[BLYP] MgRhSi (space group P-62m): atomic volume = 16.2 Å³/atom
[MACE-MPA-0 (machine-learned potential)] MgScNO (space group Pmma): G_VRH = 57.53 GPa, VRH Young's modulus = 149.8 GPa, Voigt-Reuss-Hill Poisson ratio ν_VRH = 0.302, longitudinal sound velocity vl (polycrystalline) = 7.855 km/s, polycrystalline transverse sound velocity = 4.183 km/s, ΘD (elastic) = 599.0 K
[PBEsol] CaYAuTe3 (space group Cmcm): B0 = 45 GPa
[PBEsol] RhLaLiSb (space group F-43m, cubic): atomic volume = 19.4 Å³/atom
[MACE-MPA-0 (machine-learned potential)] TaNiGa (space group I4mm) (remark: without LO-TO splitting): maximum zone-center phonon frequency (no LO-TO splitting) = 209 1/cm
[DD-r²SCANH] tetragonal perovskite ZrSrO₃: calculated energy band gap = 6.25 eV
[HSE06] Cu₃Rh₂ (space group R-3m, rhombohedral) (remark: without LO-TO splitting): maximum zone-center phonon frequency (no LO-TO splitting) = 239 1/cm
[PBEsol] BeKP (space group P6₃/mmc, hexagonal): calculated energy band gap = 0.98 eV
[HSE06] CaMnF6 (space group R-3m): atomic volume = 11.8 Å³/atom
[r²SCAN] LaBa₂AsO₆ (space group C2/m, monoclinic) (remark: doubtful): me* = 0.57 m0
[LDA] PtMn (space group Pmma, orthorhombic) (remark: not the ground state; doubtful: it relaxed to a cell whose proportions differ from the given one's by over 8%): atomic volume = 12.5 Å³/atom; vs measured: PtMn (P4/mmm): volume 14.66 Å³/atom (diffraction)
[r²SCAN+rVV10] YMoPb (space group P4/nmm): atomic volume = 22.9 Å³/atom
[LAK] InPdPtLa (space group R3m, rhombohedral): density of electronic states g(E) within roughly 0.2 eV on either side of the Fermi level = 0.509 states/eV per atom, mean carrier speed at the Fermi energy = 5.606 10⁵ m/s
[HSE12s+SOC] NiZn₂Ba (space group R-3m, rhombohedral): calculated energy band gap = 0.00 eV
[r²SCAN] RaBaTe₆ (space group P-4, tetragonal): G_VRH = 16.70 GPa, VRH Young's modulus = 41.12 GPa, highest zone-center phonon frequency of the computed cell = 168.6 1/cm, alloy formation enthalpy from the P-421m parent compounds RaTe₃ and BaTe₃ = 0.342 meV per atom, Voigt-Reuss-Hill Poisson ratio ν_VRH = 0.231, longitudinal sound velocity vl (polycrystalline) = 2.751 km/s
[PBEsol] Rh₂IrW (space group Cmcm, orthorhombic): longitudinal sound velocity vl (polycrystalline) = 5.792 km/s, polycrystalline transverse sound velocity = 3.201 km/s, ΘD (elastic) = 440.5 K